Task: estimate the r²SCAN+U result for MnHfTaO6 (space group P42nm).
Answer: atomic volume 11.7 A^3/atom

Q: What does r²SCAN+rVV10 give for MgBeTe2 (space group I-42d)?
A: The atomic volume is 27.4 A^3/atom.

Task: estimate the r2SCAN result for Fr2PbF6 (space group #164).
Answer: atomic volume 21.0 A^3/atom

Task: estimate the r²SCAN+U result for CaCrTi(PO4)3 (space group #161).
Answer: atomic volume 12.7 A^3/atom

Q: What does r²SCAN+rVV10 give for Ba2ZnGeN (space group #11)?
A: The atomic volume is 26.4 A^3/atom.

Q: What does r2SCAN give for ordered Ti3Ga0.25Al0.75 (space group #47)?
A: The atomic volume is 16.7 A^3/atom.

Task: estimate the r²SCAN+rVV10 result for Rb2Hg2SnI4 (space group #139).
Answer: atomic volume 38.8 A^3/atom

Q: What does r2SCAN give for Zr6CN5 (space group #12)?
A: The atomic volume is 12.2 A^3/atom.

Q: What does r2SCAN give for TlPdCl3 (space group Pm-3m)?
A: The atomic volume is 24.1 A^3/atom.

Q: What does r2SCAN give for CrMn2GeC (space group #140)?
A: The atomic volume is 11.9 A^3/atom.

Q: What does r2SCAN give for YbCuBi (space group P63mc)?
A: The atomic volume is 23.1 A^3/atom.

Task: estimate the r²SCAN+U result for AgNi2F6 (space group #136).
Answer: atomic volume 12.2 A^3/atom

Q: What does r²SCAN+rVV10 give for Ba8As3PCl4 (space group #166)?
A: The atomic volume is 35.6 A^3/atom.

Q: What does r2SCAN give for Zr6MnAg (space group #139)?
A: The atomic volume is 21.2 A^3/atom.

Q: What does r²SCAN+rVV10 give for Na3AmCl6 (space group #146)?
A: The atomic volume is 26.1 A^3/atom.

Task: estimate the r2SCAN result for SrCaLaSbO6 (space group P-1).
Answer: atomic volume 14.6 A^3/atom

Task: estimate the r2SCAN result for Zr2Rh (space group Cmcm).
Answer: atomic volume 19.2 A^3/atom

Task: estimate the r2SCAN result for K3LiHg2F9 (space group P-3m1).
Answer: atomic volume 15.6 A^3/atom

Task: estimate the r2SCAN result for NaP3O8 (space group #12).
Answer: atomic volume 11.0 A^3/atom

Q: What does r²SCAN+rVV10 give for Cs3Ag2MgBr9 (space group #164)?
A: The atomic volume is 31.0 A^3/atom.

In the lab, Rb2ZnCl4 (Pnma) shows a volume of 30.66 Å³/atom (diffraction).
Task: estimate the r²SCAN+rVV10 result for rubidium tetrachlorozincate (Rb2ZnCl4) (space group #62).
Answer: atomic volume 29.2 A^3/atom

Q: What does r2SCAN give for CeAu4Cd2 (space group #139)?
A: The atomic volume is 20.5 A^3/atom.

Experimentally, Na (Im-3m) has a volume of 37.71 Å³/atom (5 K, diffraction).
Task: estimate the r2SCAN result for Na (space group Im-3m).
Answer: atomic volume 37.7 A^3/atom

Task: estimate the r²SCAN+rVV10 result for K3NaNp3Se8 (space group #166).
Answer: atomic volume 30.5 A^3/atom